Calculated properties

According to r²SCAN, rhombohedral Au3AsSe3 [R3c, #161] has a volume of 24.3 Å³/atom.
According to SG4, TiSnO4 [I-4m2] has a volume of 12.7 Å³/atom.
According to PBEsol, tetragonal Pd2NiPtGe2 [P-4m2, #115] has a volume of 14.4 Å³/atom.
According to rev-vdW-DF2, trigonal MoReS4 [P-3m1, #164] (at a pressure of 0.5 GPa) has a volume of 17.5 Å³/atom.
According to r²SCAN, orthorhombic Ti3VN4 [Cmmm, #65] has a volume of 9.3 Å³/atom.
At the MS2 level, monoclinic Cd6S2SeTe3 [Cm, #8] (biaxial ε_∥ = +2%, (001) plane) shows a volume of 30.6 Å³/atom.
Experimentally, BaMgF4 (Cmc21) has a volume of 14.47 Å³/atom (150 K, diffraction). At the vdW-DF2 level, BaMgF4 [Cmcm] shows a volume of 15.2 Å³/atom.
At the PET-OMat-S (machine-learned potential) level, CuFePb [P4/nmm] shows a volume of 17.2 Å³/atom.
At the r²SCAN level, orthorhombic Co2Pd6Ni [Fmmm, #69] (biaxial ε_∥ = +0.75%, (001) plane) shows a volume of 13.9 Å³/atom.
According to rVV10, Rn [Fm-3m] (remark: doubtful: two programs disagree under rVV10) has a volume of 58.8 Å³/atom.
According to PBEsol, rhombohedral PdCoSn6 [R-3, #148] has a volume of 23.2 Å³/atom.
At the PET-OMAD-S+D3(BJ) (machine-learned potential) level, monoclinic Si2HCl5 [P21/c, #14] shows a volume of 24.3 Å³/atom.
At the r²SCAN level, triclinic Ag3AuCd2O8 [P-1, #2] (biaxial ε_∥ = -2.4%, (010) plane) shows a volume of 12.2 Å³/atom.
As measured, unstrained TaMoN (P4/nmm) has a volume of 12.34 Å³/atom (diffraction). According to rSCAN, TaMoN [P4/nmm] (+2% uniaxial strain along [001]) has a volume of 12.5 Å³/atom.
According to r²SCAN, tetragonal Zr2VAg [P4/mmm, #123] has a volume of 19.2 Å³/atom.
Measurements on Bi2O3 (P-421c) find a volume of 16.88 Å³/atom (diffraction). According to rVV10, rhombohedral Bi2O3 [R3m, #160] has a volume of 19.7 Å³/atom.
At the r²SCAN level, ScRhCoSi2 [C2] shows a volume of 14.5 Å³/atom.
According to PBEsol, tetragonal ZrTi2Si3 [I4/mmm, #139] has a volume of 16.7 Å³/atom.
At the SevenNet-0 (machine-learned potential) level, trigonal CaBePH [P3m1, #156] shows a volume of 13.8 Å³/atom.
According to PET-OMat-S (machine-learned potential), tetragonal CuIn4 [I41/a, #88] has a volume of 23.9 Å³/atom.
At the PBEsol level, orthorhombic Ti5Al [Cmmm, #65] shows a volume of 16.3 Å³/atom.
In experiments on C20H20F6O4PS12 (P-1), the volume is 12.20 Å³/atom (293 K, diffraction). According to rVV10, triclinic C20H20F6O4PS12 [P-1, #2] has a volume of 11.7 Å³/atom.
At the PBEsol level, trigonal Li3LaSb2 [P-3m1, #164] shows a volume of 22.3 Å³/atom.
When unstrained MgTiO3 (R-3) is measured, the volume is 10.26 Å³/atom (diffraction). According to PBEsol, LiNbO3-type MgTiO3 [R3c] (+1% biaxial strain in the (0001) plane) has a volume of 10.3 Å³/atom.
At the PBEsol level, ilmenite-type ZnGeO3 [R-3] shows a volume of 9.9 Å³/atom.
According to r2SCAN+SOC, hexagonal Mg4IrAuIn2 [P-6m2, #187] has a volume of 19.9 Å³/atom.
At the r²SCAN level, rhombohedral CoAg [R-3m, #166] (biaxial ε_∥ = +1.6%, (0001) plane) shows a volume of 14.7 Å³/atom.
At the EAM (force field) level, orthorhombic CoNi [Pmma, #51] shows a volume of 11.0 Å³/atom.
At the SevenNet-0 (machine-learned potential) level, trigonal ordered CdSe0.25Te0.75 [P3m1, #156] shows a volume of 34.8 Å³/atom.
According to r²SCAN, trigonal CsHgTlCl6 [P312, #149] (under uniaxial strain of +2% in the [11-20] direction) has a volume of 35.4 Å³/atom.
At the PBEsol level, Sn4Ge2S3Te3 [Pm] shows a volume of 25.9 Å³/atom.
According to r²SCAN, rhombohedral Au2CuIn4 [R-3m, #166] has a volume of 21.9 Å³/atom.